Calculated properties

Compound & Space group & System & Theory & Remark & Result & lab value \\
\hline
SrTi2O5 & C2 & neutral Ti vacancy (site 1 of 3), 48-atom cell, from the pure elements & DFT (r2SCAN) & - & formation enthalpy 12.69 eV & - \\
Au3InSb2 & Cmcm & - & DFT (PBEsol) & - & heat of formation -0.12 eV/atom & - \\
(001)-oriented V$_{5}$Al$_{2}$ surface & C2/m & 19.9 Å film & DFT (r2SCAN) & - & WF 3.59 eV & - \\
Ru5AuGa6 & Immm & - & r2SCAN+SOC & - & DOS within ~0.4 eV of E$_{F}$ 0.418 states/eV per atom & - \\
RbMgBO$_{3}$ & P2$_{1}$3 & neutral Mg vacancy, 24-atom cell & DFT (r2SCAN) & - & mean outward relaxation of the nearest neighbours around the defect 0.133 angstrom; largest displacement of a host atom 0.249 angstrom & - \\
Cd$_{4}$GaP$_{7}$ & P1 & middle pair & r2SCAN-L & doubtful: it includes the strain energy of another functional's geometry & pair association energy (negative favors association) -0.225 eV & - \\
(100)-oriented AlB$_{2}$P$_{2}$As surface & I$\bar{4}$m2 & 5.2 Å film & MVS & doubtful: the cell's symmetry or starting geometry may have kept it from a lower structure & WF 5.41 eV & - \\
Rb$_{2}$TlTb$_{3}$S$_{6}$ & C2/m & - & DFT (r2SCAN) & - & magnetic moment per atom 1.50 Bohr magnetons per atom & - \\
Bi$_{4}$SSe$_{5}$ & Cm & - & PBEsol+D3(BJ) & - & harmonic average of the effective mass of holes over crystal directions 0.459 m₀ & - \\
ZnHg$_{7}$Se$_{2}$Te$_{4}$S$_{2}$ & P1 & - & SevenNet-l3i5+D3(BJ) (machine-learned potential) & - & mixing enthalpy with respect to Cm Zn$_{4}$SeTe$_{2}$S and Cm Hg$_{4}$SeTe$_{2}$S -2.668 meV per atom & - \\
Mn & Cmcm & neutral H interstitial, 24-atom cell & hybrid DFT (HSE06) & - & DOS within ~0.4 eV of E$_{F}$ 0.766 states/eV per atom & - \\
vacancy-ordered double perovskite potassium hexachlorotitanate(IV) & - & neutral interstitial Cu, 36-atom cell, from the pure elements & SevenNet-l3i5 (machine-learned potential) & - & formation enthalpy 0.91 eV & - \\
(101)-oriented PtTe surface & P4$_{2}$/mmc & 6.8 Å film & r2SCAN+SOC & - & DOS within ~0.2 eV of E$_{F}$ 0.557 states/eV per atom & - \\
TiCu2Al & P2/m & neutral Al-on-Ti antisite, 36-atom cell & DFT (r2SCAN) & - & DOS within ~0.4 eV of E$_{F}$ 0.696 states/eV per atom & - \\
Mg$_{5}$Pt$_{6}$Ni & Immm & - & MVS & - & DOS within ~0.4 eV of E$_{F}$ 0.469 states/eV per atom & - \\
Sr2AlNbO6 & Fm-3m & Zr substituting for Nb, 1 in 4 & DD-RSH-CAM & doubtful: the run may have ended in a false, metastable or unconverged electronic or spin state & calculated maximum bandgap in the neighbourhood of the Fermi energy 4.962 eV; calculated energy of the lowest unoccupied state relative to the highest occupied state 0.000 eV; total spin moment m$_{s}$ of the cell 0.500 Bohr magnetons; max. atomic spin moment m$_{s}$ 0.084 Bohr magnetons & - \\
vanadium monoboride & I4$_{1}$/amd & - & DFT (PBEsol) & - & average volume per atom 8.9 Å3/atom & VB (Cmcm): volume = 9.43 Å³/atom (diffraction) \\
Sb$_{3}$AsS$_{6}$ & - & nanosheet & HISS & - & calculated maximum bandgap in the neighbourhood of the Fermi energy 1.715 eV; calculated energy of the lowest unoccupied state relative to the highest occupied state 1.715 eV & - \\
MgZrIrAl & F$\bar{4}$3m & - & DFT (PBEsol) & - & elastic constant C$_{44}$ 101.7 GPa; Poisson's ratio (Hill) 0.312; polycrystalline longitudinal sound velocity 5.279 km/s; polycrystalline transverse sound velocity 2.761 km/s; Debye characteristic temperature from elastic data 362.3 K & - \\
FeGeOSe & Pca2$_{1}$ & nanosheet, 2 layers & PBEsol+DMFT & not the ground state & largest long-lived d-shell local moment in the paramagnetic state 3.819 Bohr magnetons; maximum short-time (τ = 0) d-shell moment 3.856 Bohr magnetons & - \\
BeZnGe$_{2}$N$_{4}$ & I$\bar{4}$ & - & DFT (PBEsol) & - & calculated maximum bandgap in the neighbourhood of the Fermi energy 2.379 eV; calculated energy of the lowest unoccupied state relative to the highest occupied state 2.379 eV & - \\
Sc$_{4}$Mn$_{4}$Pb$_{3}$Si & I4mm & - & r2SCAN+rVV10 & - & magnetic moment per atom 1.26 Bohr magnetons per atom & - \\
AuCuIn$_{4}$ & P4/mmm & neutral Cu vacancy, 24-atom cell & hybrid DFT (HSE06) & - & DOS within ~0.4 eV of E$_{F}$ 0.305 states/eV per atom & - \\
sodium manganese trichloride & R$\bar{3}$ & Al incorporated on the Mn sublattice, 1 in 6 & vdW-DF & doubtful: it includes the strain energy of another functional's geometry & substitution energy 1.02 eV & - \\
PrBi$_{2}$O$_{4}$I & P4/mmm & neutral I vacancy, 32-atom cell & DFT (PBEsol) & - & spin polarisation of the electronic states near the Fermi level 90.05 %; total spin moment m$_{s}$ of the cell 7.64 Bohr magnetons; max. atomic spin moment m$_{s}$ 1.819 Bohr magnetons & - \\
TiMnSb & P63/mmc & (11-20) surface, 4.5 Å film & DFT-LDA & doubtful & DOS within ~0.2 eV of E$_{F}$ 0.892 states/eV per atom; spin polarisation of the electronic states near the Fermi level -28.98 %; max. atomic spin moment m$_{s}$ 3.479 Bohr magnetons & - \\
(010)-oriented Ba$_{2}$Se$_{3}$ surface & Cmc2$_{1}$ & 17.6 Å film & MACE-MPA-0 (machine-learned potential) & - & surface energy per unit area 0.32 J m⁻² & - \\
(010)-oriented elemental silicon surface & P2$_{1}$/m & 3.8 Å film, hydrogen-capped & N12-SX & - & calculated minimum direct energy gap 3.869 eV & bulk Si (Fd-3m): smallest direct gap = 3.5 eV (single crystal, approximate) \\
CoNiAs & Pnma & neutral As vacancy, 24-atom cell & v2-sregTM & - & DOS within ~0.4 eV of E$_{F}$ 0.736 states/eV per atom; spin polarisation of the electronic states near the Fermi level -23.69 %; total spin moment m$_{s}$ of the cell 4.038 Bohr magnetons; max. atomic spin moment m$_{s}$ 1.306 Bohr magnetons & - \\
Ba2SeTe & Pmmn & (010) surface, 6.8 Å film & DFT (r2SCAN) & - & IP 4.36 eV & - \\
LiMn$_{3}$S$_{4}$F$_{2}$ & P$\bar{3}$m1 & Ge incorporated on the Mn sublattice (next to 3 F and 3 S), 1 in 9 & DFT (r2SCAN) & doubtful: it includes the strain energy of another functional's geometry & substitution energy 1.67 eV & - \\
TiBrClI & P2$_{1}$/m & - & r2SCAN+D3(BJ) & doubtful: it includes the strain energy of another functional's geometry & mixing enthalpy with respect to Cmcm TiBr$_{2}$I and Cmcm TiCl$_{2}$I -1.907 meV per atom & - \\